Simulation summary

Formula & Symmetry & Case & Method & V/N [Å3/atom] & lab value \\
\hline
tetragonal VPd7 & I4/mmm, no. 139 & - & r2SCAN & 14.7 & - \\
tetragonal Y2TiCoSi2 & P-4m2, no. 115 & - & PET-OMat-S (machine-learned potential) & 18.9 & - \\
SrHg4Ge3 & P4/mmm & - & PBEsol+D3(BJ) & 22.8 & - \\
Hf5Zn3 & P4/mmm & -2% biaxial strain in the (001) plane & MACE-MPA-0 (machine-learned potential) & 19.2 & - \\
CaCu2Ga & R-3m & - & TM & 18.5 & - \\
hexagonal MnFeGe & P6_3/mmc, no. 194 & at 9 GPa & PBEsol & 11.2 & - \\
C6H2F4 & P21/c & - & r²SCAN+rVV10 & 10.6 & volume = 11.81 Å³/atom (173 K, diffraction) \\
monoclinic ReAu3Cu & C2/c, no. 15 & -2% biaxial strain in the (100) plane & PBEsol & 15.3 & - \\
Hf3NbC2Si2 & P3m1 & +4.5% uniaxial strain along [1-100] & PBEsol & 15.1 & - \\
Li4IrAuIn2 & P-6m2 & - & mBEEF & 17.5 & - \\
scheelite-type LuVO4 & I41/a & +1.6% uniaxial strain along [100] & r2SCAN & 11.4 & unstrained LuVO4 (I41/amd): volume = 12.80 Å³/atom (298 K, diffraction) \\
monoclinic ordered GeTe0.5S1.5 & C2, no. 5 & -0.5% uniaxial strain along [010] & PBEsol & 26.2 & - \\